Compound & Space group & System & lab value & Theory & Remark & Net moment [μB per atom] \\
\hline
CoPt & No. 164 & +1% biaxial strain parallel to (0001) & unstrained CoPt (L1_0, P4/mmm): saturation moment per atom = 0.95 μB (sample only partially ordered, neutron diffraction) & PBEsol+SOC & - & 1.04 \\
YFeB & No. 129 & +1% biaxial strain parallel to (001) & - & LDA & - & 0.00 \\
VFeCoNi & Pmmm & - & - & MVS & doubtful & 0.46 \\
Mn$_2$InN & No. 194 & - & - & PBEsol & not the ground state & 0.81 \\
Mn$_8$Cr & No. 139 & at the lattice parameters of V$_8$Cr & - & PBEsol & doubtful & 0.17 \\
FeCoIn & No. 107 & - & - & AM05 & - & 1.32 \\
MgFeSn$_2$O$_6$ & No. 146 & - & - & MS0 & - & 0.40 \\
monoclinic Gd$_2$O$_3$ & No. 12 & - & - & BEEF-vdW & - & 2.80 \\
Co$_4$PdPt$_3$ & No. 8 & - & - & r2SCAN & - & 1.22 \\
Cr2FeGaN & P4/mmm & -1.2% biaxial strain in the (001) plane & - & rMS-RPBEl & - & 0.71 \\
NbMnAs & No. 189 & - & - & HISS & not the ground state & 1.27 \\
CoPt$_7$ & No. 139 & - & - & AM05 & - & 0.43 \\
TiMoTaO$_6$ & No. 163 & under uniaxial strain of +1.5% in the [11$\bar{2}$0] direction & - & PBEsol & - & 0.33 \\
Pd$_6$CoAl$_2$ & No. 69 & - & - & HSE12 & not the ground state & 0.31 \\
Mn$_2$AlB$_2$ MAB phase & - & uniaxial strain ∥ [001]: +2%, transverse dimensions constant & - & r2SCAN & - & 0.20 \\
TiWAl10 & P312 & - & - & optB86b-vdW+SOC & - & 0.05 \\
ZrCrIr$_6$ & No. 123 & at the lattice parameters of TaCrIr$_6$ & - & MS0 & - & 0.16 \\
FeRhNi2 & P4/mmm & - & - & r2SCAN & - & 1.37 \\
TiCoGe & No. 189 & P = 5 GPa & - & PBEsol & - & 0.03 \\
CoCu$_4$Al$_2$ & No. 107 & - & - & r2SCAN & - & 0.26 \\
SrCuMg2F8 & Cmmm & - & - & r2SCAN & - & 0.08 \\
UAuSb2 & P4/nmm & +3% biaxial strain in the (001) plane & unstrained UAuSb2 (P4/nmm): saturation moment per atom = 0.2 μB (1.9 K, spontaneous magnetization) & SOGGA & - & 0.00 \\
EuCuSBr & No. 129 & - & - & PBEsol & - & 1.72 \\
RbCrTeO6 & P312 & at 15 GPa & - & HSE06 & - & 0.11 \\
Pu$_2$Au$_2$In & No. 127 & - & - & PBEsol+D3(BJ) & not the ground state & 2.20 \\
MnAl$_2$ & No. 123 & 120° spiral magnetic order & - & r2SCAN & - & 0.00 \\
MnCr3Co & I4mm & - & - & PBEsol & - & 0.48 \\
FeMn$_3$Pt$_3$ & No. 1 & - & - & TASK & - & 0.00 \\
Fe$_4$Pd$_4$Pt$_5$ & No. 87 & - & - & PBEsol & - & 1.19 \\
L12 TiCo$_3$ & No. 221 & -3% biaxial strain parallel to (110) & - & WC & - & 0.00 \\
PbMn$_2$Cl$_6$ & No. 162 & under uniaxial strain of +1% in the [0001] direction & - & LDA & - & 1.11 \\
U$_2$Cu$_4$Sb$_5$ & No. 139 & - & - & r2SCAN+SOC & - & 0.40 \\